{"compound": "Cu3CsS2", "space_group": "P-3m1, #164", "system": "-1.5% uniaxial strain parallel to [1-100]", "method": "r2SCAN+D3(BJ)", "hole effective mass (harmonic mean over directions) [m_0]": 0.726}
{"compound": "GeSSe", "space_group": "P6_3mc, #186", "method": "PBE+D3(BJ)", "calculated band gap [eV]": 0.00}
{"compound": "SnSiO4", "space_group": "Cmmm", "method": "DFT (PBEsol)", "cell volume per atom [Å³ per atom]": 10.0}
{"compound": "In2PI", "space_group": "R3m, #160", "system": "under an applied pressure of 1 GPa", "method": "PBE+D3(BJ)", "cell volume per atom [Å³ per atom]": 32.1}
{"compound": "Ba2TaTiO6", "space_group": "P4/mmm", "method": "r2SCAN meta-GGA", "density [g cm⁻³]": 7.466, "average nearest-neighbor distance ⟨dNN⟩ [angstrom]": 2.173, "length of lattice vector a [angstrom]": 4.051, "c [angstrom]": 8.127, "mean bond length between the Ti site and its 6 nearest neighbours [angstrom]": 2.036}
{"compound": "VTi2WS8", "space_group": "Cmm2, #35", "system": "ε_biax = +3.6% in the (001) plane", "method": "TPSS", "density of states within about 0.4 eV of the Fermi energy [states/eV per atom]": 0.611}
{"compound": "SnVS4", "space_group": "Cmmm, #65", "method": "PET-OMat-S (machine-learned potential)", "cell volume per atom [Å³ per atom]": 21.0}
{"compound": "Zr3HfO8", "space_group": "P-4m2, #115", "system": "ε_biax = +1.5% in the (001) plane", "method": "DFT (PBE)", "calculated direct gap Eg,dir [eV]": 3.926}
{"compound": "GaAuF4", "space_group": "Cmmm, #65", "method": "r2SCAN meta-GGA", "calculated direct gap Eg,dir [eV]": 0.830}
{"compound": "GaSe", "space_group": "P63/mmc", "method": "rev-vdW-DF2", "density of states within about 0.2 eV of the Fermi energy [states/eV per atom]": 0.301}
{"compound": "AlCrZn4O7", "space_group": "P6_3/mmc, #194", "method": "r2SCAN meta-GGA", "net magnetic moment μ [Bohr magnetons per atom]": 0.23}
{"compound": "InSc2YN4", "space_group": "I4/mmm, #139", "method": "DFT (PBEsol)", "CBM effective mass [m_0]": 0.32}
{"compound": "α-silicon nitride", "system": "+2.4% equibiaxial strain in (0001), other strain components zero", "method": "DFT-LDA", "average nearest-neighbor distance ⟨dNN⟩ [angstrom]": 1.747, "d_min(Si–first shell) [angstrom]": 1.740, "maximum distance from Si to its first-shell neighbors [angstrom]": 1.767}
{"compound": "Ba2SrTi3O9", "space_group": "Pmm2", "method": "SCAN", "remark": "doubtful: it includes the strain energy of another functional's geometry", "E_f [eV atom⁻¹]": -3.50}
{"compound": "Ge3Si7", "space_group": "R3m", "method": "r2SCAN0", "calculated direct gap Eg,dir [eV]": 2.402}
{"compound": "Hf2GeSiSe2", "space_group": "P-4m2", "system": "on the lattice of Hf2GeSiTe2", "method": "DFT (PBEsol)", "average nearest-neighbor distance ⟨dNN⟩ [angstrom]": 2.750, "mean bond length between the Se site and its 4 nearest neighbours [angstrom]": 2.822}
{"compound": "NiIrTi2Si2", "space_group": "Pmn2_1, #31", "method": "r2SCAN meta-GGA", "maximum distance from Ir to its first-shell neighbors [angstrom]": 2.400}
{"compound": "ZrAl2SrO6", "space_group": "R32, #155", "system": "under an applied pressure of 3 GPa", "method": "DFT (PBE)", "cell volume per atom [Å³ per atom]": 10.3}
{"compound": "PbSi4C5", "space_group": "P3m1, #156", "method": "DFT (PBEsol)", "remark": "doubtful: it includes the strain energy of another functional's geometry", "E_f [eV atom⁻¹]": 0.25}
{"compound": "Ni3Pd3PtFe", "space_group": "P-4m2, #115", "system": "under +2.25% shear between [001] and [100]", "method": "LDA (VWN)", "net magnetic moment μ [Bohr magnetons per atom]": 0.79}
{"compound": "AlFeLa2O6", "space_group": "P4/mmm, #123", "system": "under an applied pressure of 20 GPa", "method": "DFT (PBEsol)", "remark": "doubtful", "largest local spin magnetic moment μ_spin [μ_B]": 1.411}
{"compound": "Ag3Sb", "space_group": "Pmmn, #59", "experimental value": "a = 4.85, b = 5.99, c = 5.24 Å (diffraction, on the paper's own axes); Ag3Sb (dyscrasite): density 9.74 g/cm³", "method": "DFT (PBEsol)", "length of lattice vector a [angstrom]": 4.797, "lattice parameter b [angstrom]": 5.913, "c [angstrom]": 5.251, "density [g cm⁻³]": 9.929, "average nearest-neighbor distance ⟨dNN⟩ [angstrom]": 2.917, "d_min(Sb–first shell) [angstrom]": 2.957}
{"compound": "BiScSe2Te", "space_group": "R3m", "method": "DFT-LDA", "CBM effective mass [m_0]": 0.51}
{"compound": "PtMn3O", "space_group": "P-4m2, #115", "system": "+1.6% uniaxial strain parallel to [110]", "method": "MACE-MPA-0 (machine-learned potential)", "remark": "doubtful", "cell volume per atom [Å³ per atom]": 15.4}